First-principles data

| Compound | Symmetry | System | Functional | Remark | Result | experiment |
|---|---|---|---|---|---|---|
| Zr2ZnIn | Pmmm | - | WC | - | N(E) within ~0.2 eV of E_F 0.740 states/eV per atom; average Fermi velocity 3.581 10⁵ m/s | - |
| orthorhombic Sb2S3 | - | - | DFT (LDA) | - | V/N 22.9 A^3/atom | volume 24.30 Å³/atom (diffraction) |
| Li2CrO2F | P-3m1 | Zn substituting for Li, 1 in 8 | DFT-HSE06 | not the ground state | calculated maximum gap around the Fermi energy 3.601 eV; calculated energy gap between occupied and unoccupied states 0.000 eV; total spin moment per cell 11 μB; highest spin moment of any atom 2.671 μB | - |
| Y2AgGe2 | P4/mbm | point defect N_i⁰, 30-atom simulation cell | DFT-HSE06 | - | N(E) within ~0.4 eV of E_F 0.300 states/eV per atom | - |
| ZnWO4(010) surface | P21/c | slab thickness = 4.7 Å | DFT-HSE06 | doubtful: the cells may differ in a second way, such as a distortion that only some of them made, so their differences needn't come from the stated change | calculated E_g 4.48 eV | - |
| K2MnI5 | I4mm | - | vdW-DF | - | calculated E_g 0.42 eV | - |
| Ca2ScPd3 | P4/mmm | - | PET-OMAD-S (machine-learned potential) | without LO-TO splitting | top zone-centre optical mode 233 1/cm | - |
| TiNbMo4Ru2(11-20) surface | R-3m | slab thickness = 4.4 Å | DFT-r2SCAN | - | surface energy σ 2.42 J/m2 | - |
| Ca6HfS8 | Fm-3m | point defect V_S⁰ (6-fold site), supercell size: 30 atoms, reference: pure elements | DFT-r2SCAN | - | defect formation enthalpy ΔH_f 5.34 eV | - |
| Ca3Zn2Cd2 | Immm | - | PET-MAD-S 1.6 (machine-learned potential) | - | B_0 35 GPa | - |
| Ti2IrRhNi2Al2 | P-4m2 | point defect Hf_Ti, 1 out of 8 | DFT-HSE06 | - | N(E) within ~0.4 eV of E_F 0.527 states/eV per atom | - |
| CoPdNi(100) surface | C2/m | slab thickness = 10.6 Å | r2SCAN+rVV10 | - | magnetic moment per atom 1.03 μB per atom | - |
| VCr3Al5 | Imm2 | - | DFT-PBEsol | - | density 4.609 g/cm³; mean distance to the closest neighbouring atom 2.478 Å; lattice parameter along the a axis 3.881 Å; lattice parameter b 7.933 Å; unit-cell edge length c 8.001 Å; average bond length from V to its 12 closest atoms 2.758 Å | - |
| NbSe2IBr | P-1 | two-dimensional structure, 1L nanosheet | HSE06+D3(BJ) | - | ionization energy 5.78 eV | - |
| hexagonal WC | P-6m2 | point defect S_C, 1 out of 18 | r2SCAN+D3(BJ)+SOC | - | N(E) within ~0.4 eV of E_F 0.114 states/eV per atom | - |
| Sc2ZrAlC | P4/mmm | - | r2SCAN+D3(BJ) | - | N(E) within ~0.4 eV of E_F 0.377 states/eV per atom | - |
| Mo4Cr2S4AsSe7 | Cm | intermediate pair | HSE12s | doubtful: the moment doesn't fit the electron count, so bands are partly filled on this k-mesh | calculated energy gap between occupied and unoccupied states 0.000 eV; total spin moment per cell 7.502 μB; highest spin moment of any atom 2.936 μB | - |
| Ti2Mo2CN3 | P3m1 | Sn substituting for Ti (next to 3 C and 3 N), 1 in 8 | v2-sregTM | - | highest spin moment of any atom 0.166 μB | - |
| Hg6Zn3TeS5Se3 | Cm | far pair | DFT-PBEsol | doubtful: the reference from which the result counts may be unsound | E_int of the pair (< 0 for attraction) -0.161 eV | - |
| KNa2NiO2 | I4/mmm | - | PBEsol+SOC | doubtful: the average over energy may be far from the value at the Fermi level itself, and can even change the other way | N(E) within ~0.4 eV of E_F 0.449 states/eV per atom | - |
| ScIr2Ga4 | R-3m | (0001) surface, 6.9 Å film | DFT-HSE06 | doubtful | vacuum work function 4.14 eV | - |
| BaPt4Pd8 | C2/m | neutral Pt interstitial, 26-atom cell, from the pure elements | DFT-HSE06 | doubtful: it includes the strain energy of another functional's geometry | defect formation enthalpy ΔH_f 1.91 eV | - |
| BaLaAl2O6 | Fm-3m | point defect V_La⁰, supercell size: 40 atoms, reference: pure elements | MACE-MPA-0 (machine-learned potential) | - | defect formation enthalpy ΔH_f 10.84 eV | - |
| UIr2Si2(100) surface | P4/nmm | slab thickness = 8.1 Å | DFT-HSE06 | not the ground state | magnetic moment per atom 0.48 μB per atom | - |
| BaSe3(001) surface | Cmcm | slab thickness = 11.7 Å | DFT-HSE06 | - | mean distance to the closest neighbouring atom 2.585 Å; film thickness (nucleus to nucleus) 9.916 Å; shortest interatomic distance d_min 2.357 Å | - |
| PtPd2Cu(001) surface | Cmcm | slab thickness = 7.6 Å | DFT-r2SCAN | - | vacuum work function 5.25 eV | - |
| Cd2SSe | Pm | point defect V_Se⁰ (site 2 of 3), supercell size: 24 atoms, reference: pure elements | PET-OMAD-S (machine-learned potential) | - | defect formation enthalpy ΔH_f 2.60 eV | - |
| Cs4BeP2 | R-3m | point defect V_Cs⁰ (11-fold site), 28-atom simulation cell | LAK | - | total spin moment per cell 1 μB; highest spin moment of any atom 0.064 μB | - |
| γ′-TaCo3 | - | point defect Sb_Ta, x_Sb = 25% | DFT-HSE06 | - | N(E) within ~0.4 eV of E_F 0.337 states/eV per atom | - |
| BaPt4Si4 | I4/m | (100) surface, 4.2 Å film | DFT-PBEsol | - | surface energy σ 1.26 J/m2 | - |
| RuRhPtAl3(010) surface | Amm2 | slab thickness = 8.3 Å | DFT-HSE06 | - | vacuum work function 4.84 eV | - |
| Zr2CoSi2(010) surface | C2/m | slab thickness = 3.8 Å | DFT-r2SCAN | - | vacuum work function 4.22 eV | - |